First-principles data

## In2AsSb (I-42d)
HSE06 results
calculated band gap: 0.28 eV
lab value: InAs0.50Sb0.50 (alloy, zinc blende, F-43m): band gap 0.11 eV (film, 5 K, magneto-infrared transmission)

## MgLa₂Pd₃As₄ (P4̄m2)
HSE06 results
D(E) averaged from about 0.4 eV below to about 0.4 eV above EF: 0.269 states/eV per atom